(010) orthorhombic HgLa$_{2}$PbSi$_{2}$ surface (Imm2, #44), 9.1 Å thin film | rev-vdW-DF2 | vacuum work function 3.45 eV
AlBa$_{2}$Sb, (010)-oriented film, about 10 Å thick, orientation given in the ordered crystal's axes, with bismuth in place of the outermost antimony | PBE | vacuum work function 2.89 eV
MoReS$_{6}$W, two-dimensional (2D) nanosheet | PBEsol (remark: doubtful: differences from other cells or methods may come from unequal k-meshes, smearings or other settings) | vacuum work function 4.11 eV
(0001) omega-Ti surface, 7.5 Å thin film | PBE | vacuum work function 3.72 eV [expt.: Ti (P63/mmc): work function = 4.45 eV ((0001) face)]